formula & symmetry & system & experiment & theory & average volume per atom [Å³/atom] \\
\hline
Sn₉Si₃O₁₆ & C222 & - & - & MACE-MPA-0 (machine-learned potential) & 14.9 \\
rock-salt HfN & Fm-3m & +1.5% biaxial strain in the (001) plane & unstrained HfN (Fm-3m): volume = 11.53 Å³/atom (diffraction) & DFT-PBEsol & 11.6 \\
K3W4O12 & Im-3m & at 8 GPa & - & DFT-r2SCAN & 12.0 \\
strontium manganese rhenium oxide (Sr₂MnReO₆) & Fm3̄m & - & - & MACE-MPA-0 (machine-learned potential) & 13.5 \\
AlMo intermetallic & Cmmm & - & - & MACE-MPA-0 (machine-learned potential) & 15.3 \\
cubic CaTiO3 & Pm-3m & at 1.5 GPa & CaTiO3 (Pnma) at ambient pressure: volume = 11.17 Å³/atom (298 K, diffraction) & PET-OMAD-S (machine-learned potential) & 11.2 \\
cadmium zinc telluride (Cd₅ZnTe₆) & P3m1 & +0.75% biaxial strain parallel to (112̄0) & - & DFT (LDA) & 32.4 \\
TiSiN₂O & Cc & - & - & DFT-PBEsol & 14.1 \\
Zn₆Sb₃BrCl₂ & P31m & - & - & PBE+D3(BJ) & 27.6 \\
molybdenum tin nitride (MoSnN₂) & R3̄m & at p = 7.5 GPa & - & DFT-r2SCAN & 12.4 \\
LiAsSe2 & R-3m & - & LiAsSe2 (Cc): volume = 21.74 Å³/atom (100 K, diffraction) & DFT-PBE & 21.0 \\
TaWCo4 & F-43m & - & - & DFT-PBE & 12.3 \\